Lattice constant c: calculated and measured

### LaPt2Si2 (P4/nmm)
| source | value | notes |
|---|---|---|
| experiment | 9.836 Å | polycrystal, 295 K, powder X-ray diffraction |
| experiment | 9.827 Å | CaBe2Ge2-type tetragonal, powder X-ray diffraction |
| PBEsol | 9.832 Å | calculated |
| PBE | 9.895 Å | calculated |
| r2SCAN | 9.892 Å | calculated |

### alpha-ThSi2-type LaGe2 (I41/amd)
| source | value | notes |
|---|---|---|
| experiment | 14.209 Å | α-ThSi2 type |
| PBE | 15.78 Å | calculated |
| r2SCAN | 15.62 Å | calculated |

### CaCuP (P63/mmc)
| source | value | notes |
|---|---|---|
| experiment | 7.803 Å | X-ray diffraction |
| r2SCAN | 7.901 Å | calculated |
| LDA | 7.69 Å | calculated |
| PBE | 7.933 Å | calculated |
| PBEsol | 7.796 Å | calculated |

### NpO2F2 (R-3m)
| source | value | notes |
|---|---|---|
| experiment | 15.79 Å | - |
| experiment | 15.77 Å | hexagonal |
| rev-vdW-DF2 | 15.25 Å | calculated |
| rVV10 | 14.88 Å | calculated |

### Pb7F12Cl2 (P-6)
| source | value | notes |
|---|---|---|
| experiment | 3.984 Å | diffraction |
| experiment | 3.987 Å | diffraction |
| experiment | 3.988 Å | single crystal, X-ray diffraction |
| HSE06 | 4.013 Å | calculated |

### Zn2SiO4 (I-42d)
| source | value | notes |
|---|---|---|
| experiment | 6.464 Å | diffraction structure refinement |
| r2SCAN | 6.442 Å | calculated |
| HSE06 | 6.474 Å | calculated |
| PBE | 6.518 Å | calculated |
| PBEsol | 6.437 Å | calculated |

### YbNi2Ge2 (I4/mmm)
| source | value | notes |
|---|---|---|
| experiment | 9.733 Å | CeAl2Ga2 type |
| r2SCAN | 9.874 Å | calculated |

### ScCo3B2 (P6/mmm)
| source | value | notes |
|---|---|---|
| experiment | 2.997 Å | 298 K |
| experiment | 2.977 Å | diffraction |
| PBEsol | 2.935 Å | calculated |
| r2SCAN | 2.915 Å | calculated |
| PBE | 2.957 Å | calculated |

### O3-type NaVS2
| source | value | notes |
|---|---|---|
| experiment | 19.65 Å | α-NaFeO2 type, hexagonal axes |
| PBE | 19.63 Å | calculated |

### 2H-BaMnO3 (P63/mmc)
| source | value | notes |
|---|---|---|
| experiment | 4.814 Å | diffraction |
| experiment | 4.8 Å | BaNiO3 type, low-temperature form |
| experiment | 4.816 Å | 295 K, powder X-ray diffraction |
| r2SCAN | 4.877 Å | calculated |
| PBEsol | 4.85 Å | calculated |
| PBE | 4.926 Å | calculated |

### ScMn2 (P63/mmc)
| source | value | notes |
|---|---|---|
| experiment | 8.253 Å | powder |
| experiment | 8.19 Å | MgZn2 type (C14) |
| experiment | 8.278 Å | MgZn2 type (C14) |
| LDA | 7.851 Å | calculated |

### 4H-BaRuO3 (P63/mmc)
| source | value | notes |
|---|---|---|
| experiment | 9.5 Å | 4H |
| experiment | 9.5 Å | 4-layer polytype, single crystal, single-crystal X-ray diffraction |
| experiment | 9.506 Å | 4-layer polytype, synchrotron X-ray powder diffraction |
| r2SCAN | 9.475 Å | calculated |
| PBEsol | 9.455 Å | calculated |

### ScFeO3 (R3c)
| source | value | notes |
|---|---|---|
| experiment | 13.936 Å | powder |
| PBEsol | 13.27 Å | calculated |

### YbPb (P4/mmm)
| source | value | notes |
|---|---|---|
| experiment | 4.443 Å | diffraction |
| r2SCAN | 4.469 Å | calculated |

### tetragonal LiH2N
| source | value | notes |
|---|---|---|
| experiment | 10.256 Å | tetragonal |
| experiment | 10.22 Å | tetragonal |
| experiment | 10.226 Å | diffraction |
| PBEsol | 10.24 Å | calculated |
| r2SCAN | 10.22 Å | calculated |

### CeIr2B2C (I4/mmm)
| source | value | notes |
|---|---|---|
| experiment | 10.357 Å | diffraction |
| r2SCAN | 10.3 Å | calculated |